Simulation summary

r2SCAN predicts that V<sub>4</sub>FeMn<sub>15</sub>N<sub>20</sub> [P-4, No. 81] has a volume of 11.2 Å³/atom.
r2SCAN gives Ta<sub>4</sub>AlS<sub>8</sub> [R3m, No. 160] a volume of 19.2 Å³/atom.
r2SCAN predicts that Co<sub>2</sub>NaAs<sub>2</sub> [I4/mmm, No. 139] has a volume of 17.0 Å³/atom.
r²SCAN+rVV10 predicts that Pd<sub>2</sub>Se<sub>3</sub> [P2<sub>1</sub>/m, No. 11] (spin-unpolarized) has a volume of 23.7 Å³/atom.
HSEsol predicts that Th<sub>2</sub>RbP<sub>3</sub> [P-3m1, No. 164] has a volume of 28.8 Å³/atom.
r2SCAN gives AuCa<sub>2</sub>C<sub>8</sub> [C2/m, No. 12] a volume of 14.2 Å³/atom.
Measurements on K2VO8P2 (P4bm) find a volume of 14.28 Å³/atom (diffraction). r²SCAN+U gives K<sub>2</sub>VO<sub>8</sub>P<sub>2</sub> [P2<sub>1</sub>2<sub>1</sub>2<sub>1</sub>, No. 19] a volume of 15.0 Å³/atom.
r2SCAN predicts that Mo<sub>3</sub>Li<sub>2</sub>Se<sub>4</sub> [R-3, No. 148] has a volume of 18.9 Å³/atom.
HSEsol gives PtZn<sub>29</sub>Te<sub>24</sub>S<sub>6</sub> [C2, No. 5] a volume of 26.0 Å³/atom.
r2SCAN gives Co3Ga2 [P4/mmm] a volume of 11.6 Å³/atom.
r²SCAN+U gives CdMn<sub>12</sub>Al<sub>7</sub>Si<sub>11</sub>O<sub>48</sub>As [P1, No. 1] a volume of 10.1 Å³/atom.
Experimentally, HfTl4Se4 (P-1) has a volume of 28.61 Å³/atom (296 K, diffraction). r²SCAN+rVV10 predicts that HfTl<sub>4</sub>Se<sub>4</sub> [P-1, No. 2] has a volume of 28.7 Å³/atom.
r2SCAN predicts that NiCo<sub>9</sub>Fe<sub>5</sub>Si<sub>5</sub> [P2<sub>1</sub>, No. 4] has a volume of 11.0 Å³/atom.
r²SCAN+rVV10 gives BiMgLi<sub>7</sub> [P3m1, No. 156] a volume of 19.4 Å³/atom.
r2SCAN predicts that AuGd<sub>15</sub>Ca<sub>8</sub>O<sub>32</sub> [C2/m, No. 12] has a volume of 16.4 Å³/atom.
r2SCAN predicts that Ca2Y3Ni10Al2 [Imm2] has a volume of 16.2 Å³/atom.
r2SCAN gives isomertieite (Pd<sub>11</sub>Sb<sub>2</sub>As<sub>2</sub>) a volume of 15.8 Å³/atom.
r²SCAN+rVV10 gives In<sub>4</sub>S<sub>3</sub> [Pnnm, No. 58] a volume of 25.4 Å³/atom.
r2SCAN gives CoNi<sub>3</sub>O<sub>6</sub> [P-1, No. 2] a volume of 8.8 Å³/atom.
r2SCAN predicts that Nb<sub>14</sub>Sc<sub>2</sub>Ba<sub>5</sub>O<sub>23</sub>F<sub>2</sub> [I4/mmm, No. 139] has a volume of 13.9 Å³/atom.
HSE06+D3 gives B3AsP2 [Cmc21] a volume of 11.9 Å³/atom.
r2SCAN gives Zn<sub>4</sub>MgS<sub>5</sub> [P2<sub>1</sub>, No. 4] a volume of 19.6 Å³/atom.
PBEsol predicts that GeWO<sub>4</sub> [P2<sub>1</sub>/c, No. 14] has a volume of 13.4 Å³/atom.
r2SCAN gives Sr<sub>11</sub>As<sub>6</sub>O<sub>2</sub> [P-4m2, No. 115] a volume of 29.4 Å³/atom.